crystal  symmetry  case  functional  remark  result  observed
HfZrN  Cmmm  (100) surface  DFT (r2SCAN)  -  work function 3.57 eV  -
YB4  P4/mbm  -  DFT (r2SCAN)  -  shear modulus 149 GPa; Young's modulus 352 GPa  Young's modulus 350 GPa
NbCu3  P4/nmm  -  DFT (r2SCAN)  -  volume 13.2 Å³ per atom  -
Bi7Mg5SiB15O40  P1  -  hybrid DFT (HSE06)  -  net moment 0.00 μB per atom  -
Sm3Ni6Sb5  P2_1/m  -  r2SCAN+rVV10  -  energy of formation -0.71 eV per atom  -
HfSnS3  R-3  -  DFT (r2SCAN)  -  volume 25.7 Å³ per atom  HfSnS3 (Pnma): volume 23.42 Å³/atom (diffraction)
K2InGaSn4  Cc  (001) surface  r2SCAN+rVV10  may be polar  surface energy 0.57 J/m²  -
Mg2TiWN4  I-4m2  -  DFT (r2SCAN)  -  calculated band gap 0.00 eV  -